Computed values

compound & space group & system & functional & remark & result & lab value \\
\hline
TaVCN & P$\bar{6}$m2 & - & PW91 & - & electronic density of states near the Fermi level (within about 0.2 eV) 0.483 states/eV per atom; average Fermi velocity 4.652 10⁵ m/s & - \\
NaIn2 & P63/mmc & - & DFT-LDA & - & electronic density of states near the Fermi level (within about 0.2 eV) 0.306 states/eV per atom & - \\
Hf$_{2}$CN & R3m & - & BLYP & - & electronic density of states near the Fermi level (within about 0.2 eV) 0.353 states/eV per atom; average Fermi velocity 4.918 10⁵ m/s & - \\
δ-AuSn & P6$_{3}$/mmc & (11$\bar{2}$0) biaxial strain, ε$_{∥}$ = +1.6%, ε$_{⊥}$ = 0 & r2SCAN meta-GGA & - & electronic density of states near the Fermi level (within about 0.2 eV) 0.325 states/eV per atom; average Fermi velocity 11.86 10⁵ m/s; direction-averaged Drude plasma frequency 7.340 eV; orientation-averaged ρλ product 11.32 10⁻¹⁶ Ω m²; mean in-plane normal stress in the tension-positive convention 2.762 GPa & - \\
hexagonal close-packed Ti & - & (0001) plane strained biaxially by -2.4% & DFT-LDA & - & electronic density of states near the Fermi level (within about 0.2 eV) 1.114 states/eV per atom; average Fermi velocity 2.475 10⁵ m/s; direction-averaged Drude plasma frequency 3.838 eV; basal-plane Drude plasma energy ħω_p 3.678 eV; intraband plasma frequency ω$_{p}$ (E ∥ c) 4.138 eV; orientation-averaged ρλ product 11.36 10⁻¹⁶ Ω m² & unstrained Ti (P63/mmc): plasma energy 2.52 eV (Drude fit by eye to infrared optical constants) \\
TiMo & Pm$\bar{3}$m & - & r2SCAN meta-GGA & - & electronic density of states near the Fermi level (within about 0.2 eV) 1.711 states/eV per atom; average Fermi velocity 4.272 10⁵ m/s; direction-averaged Drude plasma frequency 8.529 eV; orientation-averaged ρλ product 3.676 10⁻¹⁶ Ω m² & - \\
Li$_{2}$PdIn & F$\bar{4}$3m & - & r2SCAN meta-GGA & - & electronic density of states near the Fermi level (within about 0.2 eV) 0.354 states/eV per atom; average Fermi velocity 9.307 10⁵ m/s & - \\
ZrCd$_{2}$Al & Fm$\bar{3}$m & - & PBEsol+SOC & - & electronic density of states near the Fermi level (within about 0.2 eV) 0.924 states/eV per atom; average Fermi velocity 3.834 10⁵ m/s & - \\
YRh$_{2}$ & Fd$\bar{3}$m & - & DFT-LDA & - & electronic density of states near the Fermi level (within about 0.2 eV) 0.536 states/eV per atom & - \\
ScAuSn & P6$_{3}$/mmc & - & GGA-PBEsol & - & electronic density of states near the Fermi level (within about 0.2 eV) 0.833 states/eV per atom & - \\
ε-TiH$_{2}$ & - & +3.38% [001]/[110] shear strain & GGA-PBEsol & - & electronic density of states near the Fermi level (within about 0.2 eV) 0.361 states/eV per atom; average Fermi velocity 2.517 10⁵ m/s; direction-averaged Drude plasma frequency 3.162 eV; orientation-averaged ρλ product 15.55 10⁻¹⁶ Ω m²; total energy per atom referenced to zero strain 0.427 meV/atom; shearing stress 0.765 GPa & - \\
B2 CuPd & Pm$\bar{3}$m & - & GGA-PBEsol & doubtful & electronic density of states near the Fermi level (within about 0.2 eV) 0.716 states/eV per atom & - \\
TiHfCN & P4/mmm & - & PW91 & - & electronic density of states near the Fermi level (within about 0.2 eV) 0.281 states/eV per atom; average Fermi velocity 6.867 10⁵ m/s & - \\
IrCu & P$\bar{6}$m2 & - & GGA-PBEsol & - & electronic density of states near the Fermi level (within about 0.2 eV) 1.196 states/eV per atom; average Fermi velocity 2.999 10⁵ m/s; isotropic shear modulus μ (Hill approximation) 96.29 GPa; E$_{VRH}$ 257.9 GPa; C$_{11}$ 468.7 GPa; C$_{12}$ 226.5 GPa & - \\
CsCl-type MgPd & Pm$\bar{3}$m & - & r2SCAN meta-GGA & - & electronic density of states near the Fermi level (within about 0.2 eV) 0.409 states/eV per atom; direction-averaged Drude plasma frequency 7.825 eV; orientation-averaged ρλ product 8.033 10⁻¹⁶ Ω m² & - \\
rock-salt NbC & - & - & GGA-PBE & - & electronic density of states near the Fermi level (within about 0.2 eV) 0.371 states/eV per atom; average Fermi velocity 8.025 10⁵ m/s & - \\
CsCl-type MgLa & - & - & GGA-PBE & - & electronic density of states near the Fermi level (within about 0.2 eV) 1.015 states/eV per atom; average Fermi velocity 3.729 10⁵ m/s; direction-averaged Drude plasma frequency 3.825 eV; orientation-averaged ρλ product 14.33 10⁻¹⁶ Ω m² & - \\
Ti$_{2}$Ag & I4/mmm & (001) plane strained biaxially by -1.5% & GGA-PBEsol & - & electronic density of states near the Fermi level (within about 0.2 eV) 0.795 states/eV per atom; average Fermi velocity 3.142 10⁵ m/s; direction-averaged Drude plasma frequency 4.148 eV; basal-plane Drude plasma energy ħω_p 3.940 eV; intraband plasma frequency ω$_{p}$ (E ∥ c) 4.537 eV; orientation-averaged ρλ product 11.79 10⁻¹⁶ Ω m² & - \\
TaMo2CN2 & P-6m2 & - & rVV10 & - & electronic density of states near the Fermi level (within about 0.2 eV) 0.334 states/eV per atom & - \\
bcc Rb & - & - & r2SCAN meta-GGA & - & electronic density of states near the Fermi level (within about 0.2 eV) 0.826 states/eV per atom; average Fermi velocity 8.178 10⁵ m/s; direction-averaged Drude plasma frequency 3.826 eV; orientation-averaged ρλ product 26.38 10⁻¹⁶ Ω m² & plasma energy 3.65 eV (from optical plasma edge, core polarisation neglected) \\
perovskite-type YRh$_{3}$B & - & - & DFT-LDA & - & electronic density of states near the Fermi level (within about 0.2 eV) 0.670 states/eV per atom & - \\
NbMoCN & P3m1 & - & GGA-PBE & - & electronic density of states near the Fermi level (within about 0.2 eV) 0.191 states/eV per atom; average Fermi velocity 3.560 10⁵ m/s & - \\
AgCu$_{2}$Al & P$\bar{6}$m2 & - & r2SCAN meta-GGA & - & electronic density of states near the Fermi level (within about 0.2 eV) 0.347 states/eV per atom; average Fermi velocity 9.540 10⁵ m/s; direction-averaged Drude plasma frequency 8.225 eV; basal-plane Drude plasma energy ħω_p 8.474 eV; intraband plasma frequency ω$_{p}$ (E ∥ c) 7.704 eV; orientation-averaged ρλ product 8.102 10⁻¹⁶ Ω m² & - \\
Ti2Cd & I4/mmm & +1.6% biaxial strain in the (001) plane, other dimensions held & vdW-DF-C09 & - & electronic density of states near the Fermi level (within about 0.2 eV) 0.666 states/eV per atom; average Fermi velocity 2.678 10⁵ m/s; total energy per atom referenced to zero strain 6.708 meV/atom; mean in-plane normal stress in the tension-positive convention 3.663 GPa & - \\